Simulation summary

- Li3BN2 in C2/m, No. 12: HSE theoretical Eg (direct) 5.08 eV
- NbMnP in Pnma, No. 62: GGA-PBE rigidity modulus 112.5 GPa, elastic modulus (E) 287 GPa
- Cr3PtN in P-4m2, No. 115, double counting: fixed, kelvin: 600: PBEsol+DMFT at 600 K with a fixed double counting, paramagnetic Eg (DMFT, paramagnetic) 0.0 eV, DMFT long-time local moment along one axis in the paramagnetic state, maximum over sites 2.4 Bohr magnetons, largest equal-time local moment along one axis in DMFT 3.01 Bohr magnetons
- Y7Ir5Te8 in Amm2, No. 38: HSE theoretical Eg 0.88 eV
- CsCl-type YbMg, spin-unpolarized: GGA-PBE rigidity modulus 16 GPa, elastic modulus (E) 40 GPa
- VF3 in Fd-3m, No. 227: r2SCAN+U+rVV10 total magnetic moment per atom 0.50 μB/atom
- MgCuAs in P4mm, No. 99: r²SCAN cell volume per atom 17.3 Å³ per atom; vs measured: MgCuAs (P4/nmm): volume = 16.31 Å³/atom (diffraction)
- Co4N in P-3m1, No. 164: r²SCAN density 8.44 g/cc, formation energy with respect to competing phases 221 meV atom⁻¹, cohesive energy (E_coh) 4.53 eV/atom, density of states at the Fermi energy 0.49 per eV per atom
- Cr2SiO4 in I41/amd: r2SCAN+rVV10 density 4.04 g/cc, formation energy with respect to competing phases 100 meV atom⁻¹, cohesive energy (E_coh) 5.78 eV/atom
- Cs4Co2Fe2O9 in C2: r2SCAN+rVV10 cell volume per atom 20.6 Å³ per atom
- Ga3MoO6 in P2_1/m, No. 11: r2SCAN+U formation enthalpy -2.11 eV/atom
- LiAu3Pb3Bi in P63mc: r²SCAN formation enthalpy -0.16 eV/atom